With PBEsol+SOC, we obtain for hexagonal LaCdGe (P-6m2, no. 187) a D(E) averaged from about 0.2 eV below to about 0.2 eV above EF of 0.643 states/eV per atom and an average Fermi velocity of 3.881 10⁵ m/s.

Calculations on fcc cobalt with DFT (PBEsol) yield a D(E) averaged from about 0.2 eV below to about 0.2 eV above EF of 1.122 states/eV per atom, an average Fermi velocity of 3.862 10⁵ m/s, a spin polarization around the Fermi energy of -73.22 % and a largest atomic spin magnetic moment of 1.706 μB. As measured, Co (cubic close-packed (fcc), nanocrystalline, Fm-3m) has an ordered moment of 1.8 μB (film, 21.6 nm, for Co, 300 K, SQUID magnetometry).

Calculations on orthorhombic HfSnS₄ (Cmmm, no. 65) with WC yield a D(E) averaged from about 0.2 eV below to about 0.2 eV above EF of 0.092 states/eV per atom.

Calculations on tetragonal Lu₂RuFeSi₂ (P-4m2, no. 115) (on the lattice of Ce2RuFeSi2) with LDA (VWN) yield a D(E) averaged from about 0.2 eV below to about 0.2 eV above EF of 0.786 states/eV per atom.

With DFT-LDA, we obtain for 1T-nickel ditelluride (-3% uniaxial strain along [0001], other dimensions held) a D(E) averaged from about 0.2 eV below to about 0.2 eV above EF of 0.494 states/eV per atom, an average Fermi velocity of 6.307 10⁵ m/s, a total energy per atom referenced to zero strain of 6.900 meV per atom and a σ (uniaxial, tension positive) of -3.486 GPa.

Calculations on orthorhombic NiWMo₂ (Cmm2, no. 35) (+1.6% uniaxial strain along [100], other dimensions held) with r2SCAN meta-GGA yield a D(E) averaged from about 0.2 eV below to about 0.2 eV above EF of 0.750 states/eV per atom and an average Fermi velocity of 4.664 10⁵ m/s.

With AM05, we obtain for ZrNi4Pd (F-43m) a D(E) averaged from about 0.2 eV below to about 0.2 eV above EF of 1.050 states/eV per atom.

With BLYP, we obtain for ZrNbSi4 (Amm2) (on the lattice of TiNbSi4) a D(E) averaged from about 0.2 eV below to about 0.2 eV above EF of 0.391 states/eV per atom.

Calculations on Ag (Fm-3m) (at 6 GPa) with WC yield a D(E) averaged from about 0.2 eV below to about 0.2 eV above EF of 0.255 states/eV per atom and an average Fermi velocity of 14.42 10⁵ m/s.

Calculations on cubic sodium disulfide (F-43m, no. 216) with TPSS yield a D(E) averaged from about 0.2 eV below to about 0.2 eV above EF of 3.032 states/eV per atom and an average Fermi velocity of 1.156 10⁵ m/s.

Calculations on tetragonal Zr₂V₃C₂N₃ (I4mm, no. 107) with DFT (PBE) yield a D(E) averaged from about 0.2 eV below to about 0.2 eV above EF of 0.694 states/eV per atom.

With PBEsol+SOC, we obtain for L12 Zr₃Al a D(E) averaged from about 0.2 eV below to about 0.2 eV above EF of 0.754 states/eV per atom and an average Fermi velocity of 3.227 10⁵ m/s.

Calculations on HfTa (Cm) with DFT (PBE) yield a D(E) averaged from about 0.2 eV below to about 0.2 eV above EF of 1.404 states/eV per atom.

With r2SCAN meta-GGA, we obtain for orthorhombic TiTaNb₂Co₄ (Amm2, no. 38) (on the lattice of TiTaNb2Ru4) a D(E) averaged from about 0.2 eV below to about 0.2 eV above EF of 0.668 states/eV per atom, a spin polarization around the Fermi energy of 7.40 % and a largest atomic spin magnetic moment of 1.562 μB.

Calculations on TiGaSb (Fdd2) (+2.25% shear strain between [001] and [010]) with DFT (PBEsol) yield a D(E) averaged from about 0.2 eV below to about 0.2 eV above EF of 0.389 states/eV per atom, a total energy per atom referenced to zero strain of 1.469 meV per atom and a τ_shear of 1.153 GPa.

With DFT (PBEsol), we obtain for cubic titanium nitride (Fm-3m, no. 225) (on the lattice of InN) a D(E) averaged from about 0.2 eV below to about 0.2 eV above EF of 0.630 states/eV per atom, an average Fermi velocity of 5.175 10⁵ m/s, a G_VRH of 58.25 GPa, a VRH Young's modulus of 130.5 GPa, an elastic stiffness constant C11 of 82.11 GPa and an elastic stiffness constant C12 of 44.74 GPa. Experimentally, unstrained TiN (cubic, Fm-3m) has a shear modulus of 192 GPa. Experimentally, unstrained TiN (rock-salt, Fm-3m) has a Young's modulus of 466 GPa.

With r2SCAN meta-GGA, we obtain for tetragonal CoNi (P4/mmm, no. 123) a D(E) averaged from about 0.2 eV below to about 0.2 eV above EF of 0.941 states/eV per atom, a spin polarization around the Fermi energy of -73.64 % and a largest atomic spin magnetic moment of 1.901 μB. As measured, CoNi (alloy, Fm-3m) has an ordered moment of 1.8 μB (for Co, neutron diffuse scattering).

Calculations on B2 ScRu (Pm-3m, no. 221) with WC yield a D(E) averaged from about 0.2 eV below to about 0.2 eV above EF of 0.918 states/eV per atom and an average Fermi velocity of 5.179 10⁵ m/s.

Calculations on cubic lutetium monosulfide (F-43m, no. 216) with revPBE yield a D(E) averaged from about 0.2 eV below to about 0.2 eV above EF of 0.468 states/eV per atom and an average Fermi velocity of 6.102 10⁵ m/s.

With vdW-DF-C09, we obtain for hexagonal Ni₃Fe₃Sn₂ (P-6m2, no. 187) a D(E) averaged from about 0.2 eV below to about 0.2 eV above EF of 0.871 states/eV per atom, a spin polarization around the Fermi energy of -41.40 % and a largest atomic spin magnetic moment of 2.257 μB.

With r2SCAN meta-GGA, we obtain for orthorhombic Ti₃Hf₂C₂N₃ (Imm2, no. 44) (+2% biaxial strain in the (001) plane, other dimensions held) a D(E) averaged from about 0.2 eV below to about 0.2 eV above EF of 0.337 states/eV per atom and an average in-plane normal stress (+ tensile, − compressive) of 12.32 GPa.

Calculations on tetragonal LuNi₂Si₂ (I4/mmm, no. 139) (-3% biaxial strain in the (001) plane) with optB88-vdW yield a D(E) averaged from about 0.2 eV below to about 0.2 eV above EF of 0.722 states/eV per atom, a total energy per atom referenced to zero strain of 15.17 meV per atom and an average in-plane normal stress (+ tensile, − compressive) of -5.787 GPa.

Calculations on WTiO4 (Cmmm) with r2SCAN meta-GGA yield a D(E) averaged from about 0.2 eV below to about 0.2 eV above EF of 0.631 states/eV per atom.

Calculations on cubic IrCoAgAl (F-43m, no. 216) (on the lattice of IrCoNiAl) with DFT (PBE) yield a D(E) averaged from about 0.2 eV below to about 0.2 eV above EF of 0.918 states/eV per atom, an average Fermi velocity of 2.935 10⁵ m/s, a spin polarization around the Fermi energy of -65.63 %, a largest atomic spin magnetic moment of 0.957 μB, an orientationally averaged unscreened plasma frequency of 5.069 eV and a ⟨ρλ⟩ (orientational average) of 8.876 10⁻¹⁶ Ω m².

Calculations on monoclinic Au₄N₃Br₂Cl (C2, no. 5) (+3% uniaxial strain along [100]) with MS2 (remark: doubtful) yield a D(E) averaged from about 0.2 eV below to about 0.2 eV above EF of 0.168 states/eV per atom.

With DFT (PBE), we obtain for tetragonal ordered CoGa₀.₅Al₀.₅ (P4/mmm, no. 123) (+1% uniaxial strain along [110]) a D(E) averaged from about 0.2 eV below to about 0.2 eV above EF of 0.563 states/eV per atom, an average Fermi velocity of 2.400 10⁵ m/s, a total energy per atom referenced to zero strain of 0.934 meV per atom and a σ (uniaxial, tension positive) of 2.395 GPa.

Calculations on cubic Li₃Pt (Fm-3m, no. 225) with DFT (PBEsol) yield a D(E) averaged from about 0.2 eV below to about 0.2 eV above EF of 0.309 states/eV per atom and an average Fermi velocity of 6.431 10⁵ m/s.

With DFT-LDA, we obtain for trigonal Ge₂Ga₂Te₅ (P-3m1, no. 164) (remark: doubtful: the k-mesh, or the interpolation on it, may be too coarse) a D(E) averaged from about 0.2 eV below to about 0.2 eV above EF of 0.348 states/eV per atom.

With r2SCAN meta-GGA, we obtain for CaC2-type lutetium dicarbide a D(E) averaged from about 0.2 eV below to about 0.2 eV above EF of 0.223 states/eV per atom and an average Fermi velocity of 10.44 10⁵ m/s.

With r2SCAN meta-GGA, we obtain for cubic Laves phase MgCu₂ (at 20 GPa) a D(E) averaged from about 0.2 eV below to about 0.2 eV above EF of 0.391 states/eV per atom.

With PW91, we obtain for tetragonal FeCo₃PdNi₃ (P-4m2, no. 115) (+2.4% uniaxial strain along [001], other dimensions held) a D(E) averaged from about 0.2 eV below to about 0.2 eV above EF of 1.139 states/eV per atom, a spin polarization around the Fermi energy of -71.33 % and a largest atomic spin magnetic moment of 2.652 μB.

With optB86b-vdW, we obtain for half-Heusler MnPdSb a D(E) averaged from about 0.2 eV below to about 0.2 eV above EF of 0.283 states/eV per atom, an average Fermi velocity of 7.747 10⁵ m/s, a spin polarization around the Fermi energy of 59.69 % and a largest atomic spin magnetic moment of 3.850 μB. Measurements on it find an ordered moment of 3.95 μB (for Mn, XMCD sum rules).